DFT results

vdW-DF2 gives rock salt YbS (Fm-3m) a lattice constant a of 5.748 Å. In the lab, it shows a = 5.699 Å (polycrystal, 300 K, X-ray diffraction). r2SCAN+D3 gives CeRu4P12 (Im-3) a lattice constant a of 8.026 Å. As measured, it has a = 8.042 Å (polycrystal, X-ray diffraction). vdW-DF2 gives hexagonal Lu5Si3 (P6_3/mcm) a lattice constant a of 8.326 Å and a lattice constant c of 6.289 Å. In the lab, it shows a = 8.21 Å. r2SCAN meta-GGA predicts that cubic CoS2 (Pa-3) has a lattice constant a of 5.533 Å. Experiment gives it a = 5.535 Å (pyrite). optB86b-vdW predicts that tetragonal ZrAu2 (I4/mmm) has a lattice constant a of 3.566 Å and a lattice constant c of 8.794 Å. Experiment gives it a = 3.53 Å (MoSi2 type). vdW-DF3-opt2 predicts that C15 MgCu2 has a lattice constant a of 6.998 Å. Measurements on it find a = 7.044 Å (cubic). PBE+U predicts that tarapacaite (K2CrO4) has a lattice constant a of 7.770 Å, a lattice constant b of 6.072 Å and a lattice constant c of 10.561 Å. Measurements on it find a = 7.663, b = 5.922, c = 10.388 Å (diffraction, on the paper's own axes). r2SCAN meta-GGA predicts that orthorhombic GdPt (Pnma) has a lattice constant a of 7.192 Å, a lattice constant b of 4.505 Å and a lattice constant c of 5.621 Å. In the lab, it shows a = 7.088, b = 4.499, c = 5.591 Å (polycrystal, diffraction, on the paper's own axes). PBE+D3 gives tetragonal scheelite BiVO4 a lattice constant a of 5.134 Å and a lattice constant c of 11.670 Å. In the lab, it shows a = 5.147, c = 11.722 Å (tetragonal scheelite type). r2SCAN meta-GGA gives tetragonal TlSe a lattice constant a of 8.146 Å and a lattice constant c of 7.082 Å. Experiment gives it a = 8.036 Å (B37 type, X-ray diffraction). vdW-DF-cx predicts that monoclinic KClO3 (P21/m) has a lattice constant a of 4.704 Å, a lattice constant b of 5.609 Å, a lattice constant c of 7.010 Å and a cell angle β of 108.77 degrees. When it is measured, a = 4.657, b = 5.591, c = 7.099 Å (single crystal, single-crystal X-ray diffraction, on the paper's own axes). r2SCAN meta-GGA predicts that orthorhombic Ta2NiS5 (Cmcm) has a lattice constant a of 3.438 Å, a lattice constant b of 12.793 Å and a lattice constant c of 15.181 Å. Measurements on Ta2NiS5 (Cmcm) find a = 3.415, b = 12.146, c = 15.097 Å (orthorhombic, earlier experimental structure determination, on the paper's own axes).